Computed values

Crystal, Symmetry, experiment, Method, GH [GPa], Young's modulus (Voigt–Reuss–Hill average) [GPa]
MgSiO3, C2/m, "MgSiO3 (Pnma): shear modulus = 172.9 GPa (polycrystal, Brillouin scattering); MgSiO3 (phase not stated): Young's modulus = 90 GPa (ceramic)", SevenNet-l3i5 (machine-learned potential), 52.20, 140.3